Experiment gives bulk V2O5 (Pmmn) a smallest direct gap of 2.3 eV (powder, diffuse reflectance). According to HSE06, the (010) surface of α-V2O5 (space group Pmmn) (11.7 Å film) has a computed minimum direct energy gap of 3.015 eV.

Experiment gives GaAlO3 (alloy, R-3c) a band gap of 6.45 eV (film, XPS energy-loss onset). At the LDA level, monoclinic GaAlO3 (space group C2/m) shows a computed minimum direct energy gap of 3.421 eV.

At the GLLB-SC level, the (11-20) surface of HgZn3S4 (space group P3m1) (9.6 Å film) shows a computed minimum direct energy gap of 3.085 eV.

At the HSE06 level, a (001)-oriented surface of α-cristobalite-like CO2 (4.2 Å film) shows a computed minimum direct energy gap of 7.429 eV.